When the (100) face of ZnLiKTe<sub>2</sub> (I-4m2, No. 119) (4.3 Å slab) is calculated with DFT-PBEsol, the theoretical smallest direct gap is 1.897 eV.
When a freestanding sheet of Ga<sub>6</sub>Te<sub>5</sub>Se (Cm, No. 8) (2L) is calculated with HSE06+D3, the theoretical smallest direct gap is 1.976 eV.
When Ca<sub>2</sub>SrO<sub>3</sub> (P-3m1, No. 164) is calculated with LDA (VWN), the theoretical smallest direct gap is 3.560 eV.
We ran HSE06@PBE on the (110) face of rubidium silicofluoride (Rb<sub>2</sub>SiF<sub>6</sub>) (Fm-3m, No. 225) (8.9 Å slab) and found that its theoretical smallest direct gap is 8.633 eV.
We ran DFT (LDA) on the (100) face of HgLi<sub>2</sub>SiSe<sub>4</sub> (I-42m, No. 121) (14.3 Å slab) and found that its theoretical smallest direct gap is 0.695 eV.
When ScSeS (P-1, No. 2) is calculated with DFT-HSE06, the theoretical smallest direct gap is 2.073 eV.
When the (100) face of MgRbSb (P4/nmm, No. 129) (17.0 Å slab) is calculated with DFT-HSE06, the theoretical smallest direct gap is 1.496 eV.
We ran DFT-HSE06 on the (010) face of AlYN<sub>2</sub> (Pna2<sub>1</sub>, No. 33) (3.5 Å slab) and found that its theoretical smallest direct gap is 2.499 eV.
When the (11-20) surface of InAl3P2As2 (R3m) (10.0 Å film) is calculated with DFT-HSE06, the theoretical smallest direct gap is 1.903 eV.
We ran DFT-HSE06 on the (010) face of AlSr<sub>2</sub>GeAs (P2<sub>1</sub>/m, No. 11) (12.8 Å slab) and found that its theoretical smallest direct gap is 0.666 eV.
When the (100) face of K<sub>2</sub>HOBr (P2<sub>1</sub>/m, No. 11) (12.6 Å slab) is calculated with SCAN, the theoretical smallest direct gap is 3.997 eV.
We ran WC on the (001) face of PtSrH<sub>4</sub> (Immm, No. 71) (3.5 Å slab) and found that its theoretical smallest direct gap is 1.640 eV.
We ran DFT-HSE06 on the (110) face of CuBaAs (I4<sub>1</sub>md, No. 109) (4.7 Å slab) and found that its theoretical smallest direct gap is 0.876 eV.
We ran DFT-HSE06 on magnesium boronitride (Mg<sub>3</sub>BN<sub>3</sub>) (P6<sub>3</sub>/m, No. 176) and found that its theoretical smallest direct gap is 3.811 eV.
We ran DFT-HSE06 on a (100) slab of AgCsBr<sub>2</sub> (roughly 10 Å in thickness, outermost Ag sites occupied by Li) and found that its theoretical smallest direct gap is 4.429 eV.
When the (11-20) face of silver thioaluminate (AgAlS<sub>2</sub>) (R-3m, No. 166) (12.3 Å slab) is calculated with r2SCAN+D3(BJ), the theoretical smallest direct gap is 2.228 eV. Experimentally, bulk AgAlS2 (I-42d) has a band gap of 3.13 eV (single crystal, room-temperature gap).
When HgCd<sub>3</sub>Te<sub>4</sub> (P3m1, No. 156) is calculated with DFT-HSE06, the theoretical smallest direct gap is 0.933 eV. When Cd0.75Hg0.25Te (alloy, F-43m) is measured, the optical gap is 1.15 eV (film, electrodeposited as x = 0.72, annealed at 300 C with Hg loss, optical absorption).
We ran SCAN on MgSeO3 (Pnma) and found that its theoretical smallest direct gap is 4.851 eV.
When a (100) slab of In<sub>2</sub>Sr<sub>2</sub>O<sub>5</sub> (around 14 Å in thickness, indices relative to the ordered structure's axes, outermost Sr exchanged for Ca) is calculated with HISS, the theoretical smallest direct gap is 4.005 eV.
We ran DFT-r2SCAN on ULi<sub>4</sub>O<sub>5</sub> (I4/m, No. 87) and found that its theoretical smallest direct gap is 2.389 eV.
We ran DFT-r2SCAN on the (100) face of In<sub>5</sub>P<sub>3</sub>Sb<sub>2</sub> (C2, No. 5) (9.7 Å slab) and found that its theoretical smallest direct gap is 1.308 eV.
When an atomically thin sheet of ZnB₂C₈N₈ (zinc tetracyanoborate) (P3̄m1) (1 ML) is calculated with HSE06+D3, the theoretical smallest direct gap is 6.910 eV.
We ran HISS on Pb<sub>4</sub>SSe<sub>3</sub> (P2<sub>1</sub>/m, No. 11) and found that its theoretical smallest direct gap is 0.949 eV.
We ran DFT-HSE06 on MoW<sub>3</sub>S<sub>4</sub>Te<sub>4</sub> (Cm, No. 8) and found that its theoretical smallest direct gap is 1.621 eV and its hole mass (harmonic mean over directions) is 0.962 m_e.
When the (100) face of Ga<sub>3</sub>N<sub>2</sub>P (C2, No. 5) (5.1 Å slab) is calculated with DFT-HSE06, the theoretical smallest direct gap is 2.354 eV.
When SnHgTl<sub>2</sub>Te<sub>4</sub> (I-42m, No. 121) is calculated with DFT-HSE06, the theoretical smallest direct gap is 1.036 eV.
We ran DFT-HSE06 on the (100) face of InNa<sub>4</sub>Br<sub>5</sub> (I4/m, No. 87) (14.4 Å slab) and found that its theoretical smallest direct gap is 3.094 eV.
When the (001) face of BeCsF<sub>3</sub> (P2<sub>1</sub>2<sub>1</sub>2<sub>1</sub>, No. 19) (6.5 Å slab) is calculated with DFT-HSE06, the theoretical smallest direct gap is 8.192 eV.
We ran WC on a (001) slab of zirconium(IV) oxide (ZrO<sub>2</sub>) (thickness ≈ 8 Å) and found that its theoretical smallest direct gap is 3.808 eV.
When the (100) face of Al<sub>5</sub>P<sub>4</sub>Sb (I-4, No. 82) (8.8 Å slab) is calculated with SCAN+rVV10, the theoretical smallest direct gap is 0.880 eV.
When the (11-20) face of RhKSe<sub>2</sub> (R-3m, No. 166) (9.6 Å slab) is calculated with DFT-PBEsol (remark: doubtful: the gap is so narrow that the bands may be crossed or inverted), the theoretical smallest direct gap is 0.154 eV.
We ran DFT-HSE06 on the (010) surface of RhAsS (Pca21) (11.5 Å film) and found that its theoretical smallest direct gap is 0.823 eV.